With r²SCAN, we obtain for Lu2IrIn8 in P4/mmm (nonmagnetic calculation) a bulk modulus of 75 GPa. With PBE, we obtain for Ce2ZnAs4 in P-4m2 a calculated band gap of 0.00 eV. Calculations on Cs3FeCl5 in Cmcm with r2SCAN+U+rVV10 yield a net magnetic moment of 0.00 μB per atom. With PBE, we obtain for AcTaO4 in I41/a a net magnetic moment of 0.00 μB per atom. With r²SCAN, we obtain for NaInTe2 in I-42d a calculated least direct gap of 1.78 eV. Calculations on Cs2CdTe2 in Ibam with r²SCAN yield a density of 4.53 g/cm³, an energy above competing phases of -46 meV/atom and a cohesive energy of 2.50 eV/atom. Calculations on Na2SrMg(PO4)2 in P21/c with G₀W₀@r2SCAN, before the exciton yield a calculated band gap by G0W0, before the exciton of 8.79 eV. With HSEsol, we obtain for NaSnAs in P63mc a calculated band gap of 0.71 eV. Experimentally, it has a band gap of 0.65 eV (powder, diffuse reflectance). With r²SCAN, we obtain for MgPtSi in P21/c a formation energy of -0.74 eV per atom. With PBE, we obtain for KLi2As in Pmmn a volume of 23.8 Å³ per atom. Calculations on AuInTe2 in I-42m with HSE06 yield a calculated band gap of 1.82 eV. With r²SCAN, we obtain for ThRuTe in F-43m a volume of 24.9 Å³ per atom. With r²SCAN, we obtain for NaLiMn2Cl6 in P21212 a net magnetic moment of 0.00 μB per atom. With r²SCAN, we obtain for Li8Bi2O7 in C2/m a density of 4.79 g/cm³, an energy above competing phases of 63 meV/atom and a cohesive energy of 3.94 eV/atom. Calculations on Sr4Ta2O9 in P-3m1 with PBE yield a density of 6.05 g/cm³, an energy above competing phases of 67 meV/atom and a cohesive energy of 6.33 eV/atom. With r²SCAN, we obtain for Li2BeH4 in I41/a a formation energy of -0.32 eV per atom. With r²SCAN, we obtain for CsNiSn2O6 in C2/m (remark: the magnetic order is undecided) a net magnetic moment of 0.10 μB per atom. Calculations on ThMgAl in I4/mmm with r²SCAN yield a bulk modulus of 65 GPa. Calculations on GdAsS in Pnma with r²SCAN yield a formation energy of -1.77 eV per atom. Calculations on dolerophanite (Cu2O(SO4)) (double counting: following, kelvin: 600) with PBEsol+DMFT at 600 K, paramagnetic yield a paramagnet's largest lasting local moment along one axis by DMFT of 0.9 μB and a largest instantaneous local moment along one axis by DMFT of 0.96 μB. Calculations on Sc3Hf in P63/mmc with PBE yield a density of 5.46 g/cm³, an energy above competing phases of 31 meV/atom, a cohesive energy of 4.66 eV/atom and a states at Fermi level of 1.99 per eV per atom. Calculations on rhombohedral Bi2Se3 in R-3m with PBE yield a calculated band gap of 0.71 eV. In the lab, it shows a band gap of 0.3 eV (298 K). Calculations on KCuZrSe3 in Cmcm with HSE06 yield a calculated least direct gap of 1.01 eV. Experiment gives it a band gap of 0.9 eV (powder, diffuse reflectance). With r2SCAN+U, we obtain for SrMoO3 in C2/m a volume of 12.8 Å³ per atom.